Calculated properties

When α-Hf is calculated with DFT-r2SCAN, the mean density of states in a window of roughly ±0.2 eV centred on EF is 0.668 states/eV per atom.

We ran DFT-r2SCAN on AcN in P6₃mc, No. 186 and found that its frequency of the lowest Γ-point optical mode (negative values denote imaginary frequencies) is 64.83 cm⁻¹.

We ran PET-OMat-S (machine-learned potential) on GeSe₃Sn₂ in P3̄m1, No. 164 and found that its E_form is -0.35 eV per atom.

We ran PBE+SOC on MoPtS₂Te₂ in P3m1, No. 156 and found that its mean density of states in a window of roughly ±0.2 eV centred on EF is 0.472 states/eV per atom.

When AlO₄Sb in P3₂21, No. 154 is calculated with rSCAN, the calculated minimum vertical band gap is 3.454 eV.

We ran WC on CaSn in Cmcm, No. 63 and found that its mean density of states in a window of roughly ±0.2 eV centred on EF is 0.484 states/eV per atom, its unscreened plasma energy averaged over polarisation directions is 3.172 eV and its ρ0λ averaged over transport directions is 25.60 10⁻¹⁶ Ω m².

When a 2D slab of ReS₃SeW is calculated with DFT-PBEsol, the E_form is -0.53 eV per atom.

When LaO₆RbZr₂ in Amm2, No. 38 (+2.4% biaxial strain in the (001) plane, other dimensions held) is calculated with PW91, the calculated band gap is 3.12 eV.

We ran SevenNet-0+D3(BJ) (machine-learned potential) on InS in C2/m, No. 12 and found that its volume per atom is 23.2 Å^3/atom. Experimentally, InS (Pnnm) has a volume of 23.29 Å³/atom (diffraction).

We ran DFT (LDA) on ordered TaMoSe₀.₅Te₃.₅ in Pm, No. 6 (+2.25% biaxial strain in the (001) plane) and found that its mean density of states in a window of roughly ±0.4 eV centred on EF is 0.488 states/eV per atom.

When CuIn in R-3m is calculated with WC, the mean density of states in a window of roughly ±0.2 eV centred on EF is 0.365 states/eV per atom and the average vF is 11.88 10⁵ m/s.

When Al₄Ir₂NiRh in P4mm, No. 99 is calculated with DFT-PBE, the E_form is -0.90 eV per atom.

We ran DFT-PBEsol on MgCu2-type Al₂Sr and found that its calculated band gap is 0.00 eV.

We ran PBE+D3(BJ) on SSe₃TaW in P3m1, No. 156 and found that its E_form is -0.76 eV per atom.

When Li₃O₄V in Pnma, No. 62 (-1.5% uniaxial strain along [001]) is calculated with DFT-r2SCAN, the volume per atom is 10.7 Å^3/atom. Experiment gives unstrained Li3O4V (Pmn21) a volume of 10.65 Å³/atom (diffraction).

When a sheet of WTe2 (+0.75% biaxial strain in its plane) is calculated with PBE+SOC, the hole effective mass mh* harmonically averaged over directions is 0.272 mₑ, the E_strain is 1.202 meV atom⁻¹ and the average in-plane stress (tensile positive) is 0.734 N/m.

When CoCuNb₂ in P4/mmm, No. 123 is calculated with MACE-MPA-0 (machine-learned potential), the bulk elastic modulus is 160 GPa.

We ran DFT-PBE on LiMnAsO4 in I-4 (+0.8% uniaxial strain along [001]) and found that its largest local spin magnetic moment μ_spin is 4.423 μ_B, its E_strain is 0.048 meV atom⁻¹ and its uniaxial normal stress (compression negative) is 0.191 GPa.

We ran PBE+U on EuO₄Sc₂ in Pnma, No. 62 and found that its largest local spin magnetic moment μ_spin is 6.720 μ_B.

We ran PET-OMat-S (machine-learned potential) on Nb₃Si₄Zr in Pmm2, No. 25 and found that its E_form is -0.38 eV per atom.

When cubic perovskite O₃SrV (+2.4% biaxial strain in the (110) plane) is calculated with SevenNet-0 (machine-learned potential), the E_strain is 7.502 meV atom⁻¹ and the ⟨σ∥⟩ (tension positive) is 4.365 GPa.

When C₃Ge₂Pb in P3m1, No. 156 (-1.5% uniaxial strain along [0001]) is calculated with MACE-MPA-0 (machine-learned potential) (remark: doubtful: it relaxed to a cell whose proportions differ from the given one's by over 8%), the volume per atom is 14.7 Å^3/atom.

We ran DFT-PBEsol on HfI₂Sr in P3̄m1, No. 164 and found that its volume per atom is 27.9 Å^3/atom.

We ran MACE-MPA-0 (machine-learned potential) on ordered Sn₀.₃Ge₀.₃Si₀.₄ in Imm2, No. 44 (+1.5% biaxial strain in the (001) plane) and found that its E_strain is 2.446 meV atom⁻¹ and its ⟨σ∥⟩ (tension positive) is 1.013 GPa.